{"compound": "Pt2U3Si4", "space_group": "P-62m", "method": "r2SCAN", "E_f [eV per atom]": -0.79}
{"compound": "Zn2Ta", "space_group": "P6_3/mmc", "method": "r2SCAN", "E_f [eV per atom]": -0.16}
{"compound": "RbOH", "space_group": "Cmc2_1", "observed": "RbOH (P21/m): density 3.203 g/cm³ (284 K)", "method": "HSE06", "calculated minimum direct energy gap [eV]": 5.17, "theoretical density [g/cm3]": 3.48, "formation energy with respect to competing phases [meV/atom]": -191}
{"compound": "Al3BC", "space_group": "P6_3/mmc", "method": "PBE", "E_f [eV per atom]": -0.10}
{"compound": "Ni3NaO6", "space_group": "P-31m", "method": "r2SCAN", "V/N [A^3/atom]": 11.6}
{"compound": "Cs3Fe4P4O16", "space_group": "P1", "method": "r2SCAN", "E_f [eV per atom]": -2.17}
{"compound": "YTlSe2", "space_group": "P6_3/mmc", "method": "r2SCAN+rVV10", "calculated energy band gap [eV]": 1.51}
{"compound": "Pb2ThF8", "space_group": "P4/mmm", "method": "HSE06", "V/N [A^3/atom]": 19.8}
{"compound": "TiGaGe", "space_group": "I41/amd", "method": "r2SCAN", "net spin moment [μB/atom]": 0.00}
{"compound": "CoI2", "space_group": "Pmc2_1", "observed": "CoI2 (P-3m1): cohesive energy 2.52 eV per atom (heats of formation); CoI2 (α, P-3m1): density 5.68 g/cm³", "method": "r2SCAN+rVV10", "theoretical density [g/cm3]": 4.94, "formation energy with respect to competing phases [meV/atom]": 6, "cohesive energy Ec [eV per atom]": 2.88}
{"compound": "Sr2Ba2P2Te", "space_group": "R-3m", "method": "r2SCAN+rVV10", "V/N [A^3/atom]": 36.6}
{"compound": "CdAgNa3OF4", "space_group": "P4mm", "method": "HSE06", "calculated energy band gap [eV]": 0.55}
{"compound": "FeLi4Cl6F", "space_group": "F-43m", "method": "r2SCAN+U", "V/N [A^3/atom]": 21.6}
{"compound": "Ti2ErB6", "space_group": "P6/mmm", "method": "PBE", "theoretical density [g/cm3]": 6.36, "formation energy with respect to competing phases [meV/atom]": 11, "electronic DOS g(EF) [per eV per atom]": 0.19}
{"compound": "BiLuCsF7", "space_group": "Cmcm", "method": "HSE06", "ε∞": 2.34, "wavenumber of the lowest optical phonon at the Γ point [cm-1]": 34, "maximum zone-center phonon frequency with LO-TO splitting [cm-1]": 515}
{"compound": "Ti2O7S", "space_group": "C2/m", "method": "HSE06", "V/N [A^3/atom]": 13.7}
{"compound": "NiNaAs", "space_group": "P4/nmm", "method": "r2SCAN", "theoretical density [g/cm3]": 4.87, "formation energy with respect to competing phases [meV/atom]": 6, "cohesive energy Ec [eV per atom]": 3.29, "electronic DOS g(EF) [per eV per atom]": 0.69}
{"compound": "Mg4KAs3", "space_group": "P4/mmm", "method": "r2SCAN+rVV10", "theoretical density [g/cm3]": 2.99, "cohesive energy Ec [eV per atom]": 2.95}
{"compound": "AlBeAgTe3", "space_group": "Cc", "method": "HSE06", "V/N [A^3/atom]": 27.6}
{"compound": "AgHg2AsS4", "space_group": "Cm", "method": "r2SCAN+rVV10", "net spin moment [μB/atom]": 0.00}
{"compound": "La3Ni2O7", "space_group": "I4/mmm", "observed": "La3Ni2O7 (Cmcm): ordered moment 0.66 μB (powder, for Ni, 4 K, muon spin rotation)", "method": "r2SCAN", "largest atom-resolved magnetic moment [Bohr magnetons]": 1.22, "μ0M [T]": 0.00, "abs((N_↑ − N_↓)/(N_↑ + N_↓)) at EF [%]": 0.0, "magnetic energy difference ΔE = E_other − EFM (lowest-energy other order) [meV per magnetic atom]": -31}
{"compound": "Pb2Zr2Hf3C4", "space_group": "R-3m", "method": "r2SCAN", "theoretical density [g/cm3]": 10.83, "formation energy with respect to competing phases [meV/atom]": 47, "cohesive energy Ec [eV per atom]": 6.89, "electronic DOS g(EF) [per eV per atom]": 0.27}
{"compound": "Rh3Y2B3C2", "space_group": "P4/nmm", "method": "r2SCAN+rVV10", "V/N [A^3/atom]": 12.6}
{"compound": "Gd3SbO3", "space_group": "C2/m", "method": "PBE", "E_f [eV per atom]": -2.80}
{"compound": "Zr3Te4Cl4", "space_group": "P3m1", "method": "r2SCAN+D4", "V/N [A^3/atom]": 31.2}
{"compound": "NbTlCs2Te4", "space_group": "Fddd", "method": "r2SCAN+rVV10", "net spin moment [μB/atom]": 0.00}
{"compound": "MnAgF6", "space_group": "P-1", "method": "r2SCAN+U", "E_f [eV per atom]": -2.08}
{"compound": "Rb3PS4", "space_group": "Pnma", "method": "HSEsol", "calculated energy band gap [eV]": 4.03}
{"compound": "BiTlP2S6", "space_group": "P2_1", "method": "PBE", "E_f [eV per atom]": -0.35}
{"compound": "CrMoO5P", "space_group": "C2/c", "system": "transition: Curie", "method": "r2SCAN+rVV10 fit to orders, Monte Carlo", "TC from Jij fitted to energies of spin configurations [K]": 306}
{"compound": "V2SrBa2O8", "space_group": "C2/m", "method": "r2SCAN", "E_f [eV per atom]": -3.02}
{"compound": "CoZr2H5", "space_group": "I4cm", "method": "r2SCAN", "theoretical density [g/cm3]": 6.06, "formation energy with respect to competing phases [meV/atom]": 70, "cohesive energy Ec [eV per atom]": 3.92, "electronic DOS g(EF) [per eV per atom]": 0.26}